Computed values

## Ba10CaLa in I4/mmm
HSE06 results
remark: doubtful: it relaxed to a cell whose proportions differ from the given one's by over 8%
average volume per atom: 62.5 Å3/atom

## AgAlS2 in P3m1, +0.5% biaxial strain in the (10-10) plane
HSE06 results
calculated energy band gap: 2.78 eV
experimental value: unstrained AgAlS2 (chalcopyrite, I-42d): band gap = 3.13 eV

## RbIrS2 in #166
optB88-vdW results
electron effective mass m*: 0.38 mₑ

## Ac2Se2Te in #164
MACE-MPA-0+D3(BJ) (machine-learned potential) results
average volume per atom: 33.6 Å3/atom

## Ta3Si in I4/mmm
HSE06 results
D(E) averaged from about 0.2 eV below to about 0.2 eV above EF: 0.628 states/eV per atom

## Lu4Al3N7 in #160
PBEsol results
average volume per atom: 11.0 Å3/atom

## Ta2O5 in Cmmm, +2% biaxial strain in the (001) plane, other dimensions held
PBEsol results
elastic strain energy: 18.68 meV per atom
average in-plane normal stress (+ tensile, − compressive): 10.66 GPa

## CdPt2In in #25
r2SCAN results
average volume per atom: 17.4 Å3/atom

## Cu2Ag in Cmcm
PBEsol results
min. optical phonon freq. at Γ (imag. as negative): 68.93 cm-1
electron-phonon coupling constant λ: 0.180
electron MFP at 300 K: 29.15 nm

## FrInO2 in #122, -2% uniaxial strain along [100]
r2SCAN results
remark: without LO-TO splitting
highest phonon wavenumber at q = 0 (without LO–TO splitting): 693 cm-1

## Au2CuSn in #160, -1.5% biaxial strain in the (10-10) plane
vdW-DF-cx results
D(E) averaged from about 0.2 eV below to about 0.2 eV above EF: 0.357 states/eV per atom
mean carrier speed at the Fermi energy: 9.374 10⁵ m/s
average in-plane normal stress (+ tensile, − compressive): -0.480 GPa

## Li2GeF6 (lithium hexafluorogermanate) in #162
optB86b-vdW results
calculated smallest direct gap: 5.796 eV

## CaMgBiBr in #166
evGW0@r2SCAN results
calculated smallest direct gap: 2.303 eV

## V3PtN in #221
r2SCAN results
D(E) averaged from about 0.2 eV below to about 0.2 eV above EF: 0.898 states/eV per atom

## Sr2AgAuCu2Si4 in #21
MACE-MPA-0 (machine-learned potential) results
ΔEf: -0.36 eV atom⁻¹

## Sc3Ni2Cd in #123
rMS-RPBEl results
average volume per atom: 18.0 Å3/atom

## D03 trimanganese silicide
LDA results
D(E) averaged from about 0.2 eV below to about 0.2 eV above EF: 1.240 states/eV per atom
mean carrier speed at the Fermi energy: 1.684 10⁵ m/s
near-EF spin polarization: 51.88 %
largest single-site spin moment (m_max): 1.763 μB
experimental value: ordered moment = 0.19 μB (single crystal, for Mn, single-crystal neutron diffraction)

## V4GaAlN2 in P-6m2
PET-MAD-S 1.6 (machine-learned potential) results
ΔEf: -0.89 eV atom⁻¹

## Ag2AuGaF6 in C2/m
PET-MAD-S 1.6 (machine-learned potential) results
bulk modulus: 57 GPa

## Hf4RhZn in P4/mmm, +2% biaxial strain in the (001) plane
r2SCAN results
perpendicular strain ε⊥ along the (001) normal: -2.236 %

## 2H-vanadium diselenide
rVV10 results
average volume per atom: 21.1 Å3/atom

## cubic magnesium peroxide
BLYP results
ΔEf: -1.89 eV atom⁻¹
experimental value: formation enthalpy = -2.152 eV/atom (298 K)

## Ag4Si in #121
PET-OMat-S (machine-learned potential) results
G_Hill: 22.88 GPa
VRH Young's modulus: 62.43 GPa
elastic constant C11: 84.33 GPa
elastic constant C12: 66.87 GPa
elastic constant C13: 69.48 GPa
elastic constant C33: 126.2 GPa

## Ga4Te2SeS in #160
PET-MAD-S 1.6+D3(BJ) (machine-learned potential) results
G_Hill: 19.25 GPa
VRH Young's modulus: 47.30 GPa
elastic constant C11: 87.13 GPa
elastic constant C12: 21.28 GPa
elastic constant C13: 10.36 GPa
elastic constant C33: 33.83 GPa

## GdAuZn2Ga in #119
r2SCAN results
net magnetic moment μ: 1.47 μB/atom

## Sc2Sn in #139
HSE06 results
D(E) averaged from about 0.2 eV below to about 0.2 eV above EF: 1.159 states/eV per atom
mean carrier speed at the Fermi energy: 2.976 10⁵ m/s

## FeNi5 in #123
BLYP+SOC results
D(E) averaged from about 0.2 eV below to about 0.2 eV above EF: 1.259 states/eV per atom
largest single-site spin moment (m_max): 2.565 μB
max. abs. orbital moment on a single atom: 0.056 μB

## Ru3Ga in #225
SevenNet-l3i5 (machine-learned potential) results
remark: without LO-TO splitting
highest phonon wavenumber at q = 0 (without LO–TO splitting): 190 cm-1

## MoCu2 in I4/mmm
PBEsol results
orientation-averaged ρλ product: 6.616 10⁻¹⁶ Ω m²
basal-plane ρλ: 5.453 10⁻¹⁶ Ω m²
ρ0 × λ (∥ c): 11.54 10⁻¹⁶ Ω m²
ν (Hill average): 0.342
longitudinal sound speed in the polycrystalline material: 5.562 km/s
shear sound speed (polycrystalline): 2.728 km/s

## Rb3AlH6 in #225
r2SCAN results
average volume per atom: 17.1 Å3/atom

## SrIrAs in P63/mmc
HSE06 results
min. optical phonon freq. at Γ (imag. as negative): 49.79 cm-1

## Zr2ZnIn in #65
PET-OMAD-S (machine-learned potential) results
min. optical phonon freq. at Γ (imag. as negative): 46.53 cm-1